crystal, space group, functional, remark, V/N [Å³ per atom], experiment
BaSc₄Al₅ intermetallic, #123, PBEsol, -, 21, -
Mo₂Ru₄CuAl intermetallic, #166, SevenNet-l3i5 (machine-learned potential), -, 14, -
Cd₂YAg intermetallic, #44, OFR2, -, 21, -
HfZr₃Rh₄Cu₄Zn₄, #23, r²SCAN, -, 15, -
CsKMg₂SbAs, #44, HSE06, -, 33, -
La₂Pt₈Cu₂Al₃Ga, #6, PET-OMat-S (machine-learned potential), -, 18, -
titanium niobium tantalum carbide (Ti₃Nb₃Ta₂C₆), #6, HSEsol, -, 12, -
sodium scandium diphosphate, #5, PBEsol, -, 12, "NaScP2O7 (P21/c): volume 13.09 Å³/atom (293 K, diffraction)"
InGa₄P₄Sb, #44, PET-OMat-S (machine-learned potential), -, 23, -
La₂Pd₄ZnHg₃ intermetallic, #21, MACE-MPA-0 (machine-learned potential), -, 22, -
ScZrRuIr, F-43m, optB88-vdW, -, 17, -
half-Heusler ThRhSb, -, r²SCAN, -, 25, -
NdIrInAl3Ga, Fmmm, SevenNet-l3i5 (machine-learned potential), not the ground state, 20, -
Ta₅Rh₄Pd intermetallic, #123, MACE-MPA-0 (machine-learned potential), -, 16, -
Fe₃Co₂Pt₄ intermetallic, #12, MACE-MPA-0 (machine-learned potential), -, 14, -
barium strontium tin oxide (BaSr₂SnO), #123, MS-B86bl, -, 30, -
K2SiAs2, Ibam, PBEsol+D3(BJ), -, 27, -
CaBiO₂I, #63, PBEsol, -, 21, -
Mg4VO5, I4/m, SevenNet-l3i5 (machine-learned potential), not the ground state, 10, -
rhombohedral chromium(III) chloride, -, r²SCAN+rVV10, -, 22, CrCl3 (P3212): volume 22.60 Å³/atom (diffraction)
hafnium antimonide (HfSb), #198, r²SCAN, -, 22, -
Ni₂Se₃S, #12, r²SCAN+D3(BJ), -, 17, -
Ti₅C₂N₃, #71, PBEsol, -, 10, -
Zn₂AlNO₂, #36, r²SCAN+D3(BJ)-ATM, -, 11, -
Sr2Mn3As2O2, I4/mmm, r²SCAN, doubtful, 18, -
ruthenium aluminum silicide (Ru₃Al₂Si), #10, PET-MAD-S 1.6 (machine-learned potential), -, 13, -
yttrium tantalate, #31, r²SCAN+SOC, -, 13, YTaO4 (P2/c): volume 12.25 Å³/atom (diffraction)
AuZn4Ga, P4/mmm, r²SCAN, -, 15, -
LaThPt4Si4, Cmmm, SevenNet-l3i5 (machine-learned potential), -, 18, -
GeSi2O6, C2/c, PBEsol, -, 15, -
lutetium scandium germanide (LuSc₃Ge₄), #8, SOGGA, -, 19, -
rock-salt mercury sulfide, -, r²SCAN, -, 21, HgS (F-43m): volume 25.05 Å³/atom (diffraction)